First-principles data

Formula & Space group & System & observed & Method & Remark & Result \\
\hline
(100) tetrapalladium sulfide surface & #114 & d_slab = 10.1 Å & - & r2SCAN & - & D(E) averaged from about 0.2 eV below to about 0.2 eV above E_F 0.776 states/eV per atom \\
AgCuAl & #107 & - & - & EAM (force field) & without LO-TO splitting & maximum zone-center phonon frequency (no LO-TO splitting) 249 cm⁻¹ \\
RbHgF3 & Pm-3m & - & - & PBE & - & K_0 50 GPa \\
(11-20) ZrTaCN surface & #156 & d_slab = 9.4 Å & - & rev-vdW-DF2 & - & work function Φ 3.97 eV \\
(0001) α-quartz silica surface & - & d_slab = 7.3 Å & SiO2 (amorphous): electron affinity 0.9 eV (300 K, approximate) & HSE06@PBE & - & electron affinity (EA) 4.34 eV \\
copper(I) oxide & #224 & neutral oxygen monovacancy (V_O), supercell size: 24 atoms & - & r2SCAN & - & average outward breathing displacement of the defect's nearest neighbours -0.328 Å; maximum atomic displacement in the host lattice 0.328 Å \\
orthorhombic BaSi2 & Pnma & - & formation enthalpy -140 kJ/mol (powder, Knudsen effusion vapour pressures) & PBE & - & formation enthalpy -0.36 eV/atom \\
AgCrS2 & R3m & neutral Ag-on-S antisite (6-fold site), 28-atom cell, from the pure elements & - & PET-OMat-S (machine-learned potential) & - & E_f 2.30 eV \\
In5AlN6 & #156 & substitutional carbon impurity at the nitrogen site (C_N) (site 1 of 6), 1/18 substitution & - & RPBE & doubtful & total spin moment m_s of the cell 0.141 μ_B; maximum site-projected spin moment 0.031 μ_B \\
AuCu5 & - & (001) film, slab thickness ca. 13 Å, Miller indices {111} in the underlying cubic lattice, Ni substitution at the outermost Cu positions & - & r2SCAN & doubtful & work function Φ 4.65 eV \\
(010) iridium ditelluride surface & #12 & d_slab = 6.0 Å & IrTe2 (P-3m1): work function 5.3 eV (single crystal, (001) face, 298 K, photoemission secondary-electron edge) & r2SCAN & - & work function Φ 5.00 eV \\
NaLuO2 & I41/amd & (001) surface, 7.5 Å film & - & PBE0@PBE & - & calculated energy gap 5.11 eV \\
hexagonal La2O3 & P-3m1 & (0001) surface, 18.1 Å film & - & PBE+D3 & - & surface energy γ 1.03 J m-2 \\
(010) zirconium dioxide surface & #29 & d_slab = 5.1 Å & - & r2SCAN & - & valence band maximum below the vacuum level 7.51 eV \\
Zr2CN & R-3m & neutral C vacancy, 28-atom cell & - & PBEsol & - & D(E) averaged from about 0.4 eV below to about 0.4 eV above E_F 0.271 states/eV per atom \\
RuRh & #166 & neutral ruthenium monovacancy (V_Ru), 32-atom host supercell, Rh-rich regime & - & PBEsol & - & E_f 2.30 eV \\